Computed values

r²SCAN predicts that orthorhombic perovskite GaLaO3 (-0.75% biaxial strain parallel to (001)) has a V/N of 11.7 Å^3/atom. As measured, unstrained GaLaO3 (Pnma) has a volume of 11.78 Å³/atom (diffraction). r2SCAN+D3(BJ) gives BeZn3Se4 (P-43m) a V/N of 20.9 Å^3/atom. PBE0+SOC predicts that Zn3Hg2S4Se (I-4m2) has a V/N of 22.6 Å^3/atom. PET-OMat-S (machine-learned potential) gives Ga2Cu4Y (I4/mmm) a V/N of 15.0 Å^3/atom. PET-MAD-S 1.6 (machine-learned potential) gives NaKSeS (P3m1) a V/N of 28.6 Å^3/atom. r2SCAN+D3(BJ)+SOC gives BiBa4AsO8 (Cmmm) (under uniaxial strain of -1.5% in the [100] direction) a V/N of 16.5 Å^3/atom. DFT-LDA predicts that MgC2 (P42/mnm) has a V/N of 12.2 Å^3/atom. WC gives MnBaPF (P4/nmm) a V/N of 18.3 Å^3/atom. When MnBaPF (P4/nmm) is measured, the volume is 20.75 Å³/atom (293 K, diffraction). r²SCAN predicts that alpha-Al (under uniaxial strain of -1.2% in the [111] direction) has a V/N of 15.9 Å^3/atom. Experiment gives unstrained Al (Fm-3m) a volume of 16.41 Å³/atom (diffraction). EAM (force field) gives Al2Ti (P2/m) a V/N of 17.2 Å^3/atom. Experiment gives Al2Ti (Cmmm) a volume of 16.09 Å³/atom (diffraction). r²SCAN predicts that AlAuO2 (Pna2_1) has a V/N of 15.5 Å^3/atom. GGA-PBEsol predicts that NaBrCl2 (R-3m) has a V/N of 25.6 Å^3/atom. GFN1-xTB (tight binding) gives ordered Ge0.7Si0.3 (R3m) (+2.4% biaxial strain parallel to (11-20)) a V/N of 24.4 Å^3/atom. PET-OMat-S+D3(BJ) (machine-learned potential) predicts that rhombohedral NbKO3 (R3m) has a V/N of 13.3 Å^3/atom. Experimentally, NbKO3 (P4mm) has a volume of 12.98 Å³/atom (diffraction). DFT-LDA gives In5N2P2As (Imm2) a V/N of 21.0 Å^3/atom. HSE predicts that SiS2 (Ibam) has a V/N of 25.0 Å^3/atom. When SiS2 (I-42d) is measured, the volume is 21.34 Å³/atom (diffraction). DFT-LDA predicts that MgHgSn2P4 (I-4) has a V/N of 24.3 Å^3/atom. r²SCAN predicts that ordered Ba0.5Ca0.5S (R-3m) has a V/N of 27.9 Å^3/atom. r²SCAN predicts that WN (Pm-3m) (-2% biaxial strain parallel to (001)) has a V/N of 11.1 Å^3/atom. In experiments on unstrained WN (P-6m2), the volume is 10.23 Å³/atom (diffraction). PET-MAD-S 1.6 (machine-learned potential) predicts that Pt2Rb3KH4 (P-4m2) (under uniaxial strain of -1.6% in the [100] direction) has a V/N of 25.2 Å^3/atom. rev-vdW-DF2 gives RhTaNb2 (P4/mmm) a V/N of 16.9 Å^3/atom. PET-OMat-S (machine-learned potential) predicts that MgLaZn (P-62m) has a V/N of 25.6 Å^3/atom. r2SCAN+SOC gives ordered Ba2Sb0.25P0.75 (Amm2) a V/N of 37.9 Å^3/atom. DFT-LDA gives h-BN (P6_3/mmc) (under uniaxial strain of -0.75% in the [1-100] direction) a V/N of 8.7 Å^3/atom. In the lab, unstrained BN (P63/mmc) shows a volume of 9.04 Å³/atom (diffraction). GGA-PBEsol predicts that trigonal Ti2C (R-3m) has a V/N of 12.8 Å^3/atom. GGA-PBEsol predicts that Cs2O8IBr (I-4m2) (+1% biaxial strain parallel to (001)) has a V/N of 21.4 Å^3/atom. HSE predicts that Rh3In (P63/mmc) has a V/N of 14.9 Å^3/atom. GGA-PBEsol predicts that NaAsSe3 (C2/m) has a V/N of 26.2 Å^3/atom. rVV10 predicts that Pt3SSe5 (R3) has a V/N of 21.4 Å^3/atom. HSE predicts that MgGaZnTa (I-4m2) has a V/N of 16.5 Å^3/atom. PET-OMAD-S (machine-learned potential) predicts that MgO (P4_2/mnm) has a V/N of 12.5 Å^3/atom. Measurements on MgO (Fm-3m) find a volume of 9.34 Å³/atom (diffraction). SOGGA predicts that WNb3 (Fm-3m) has a V/N of 16.8 Å^3/atom.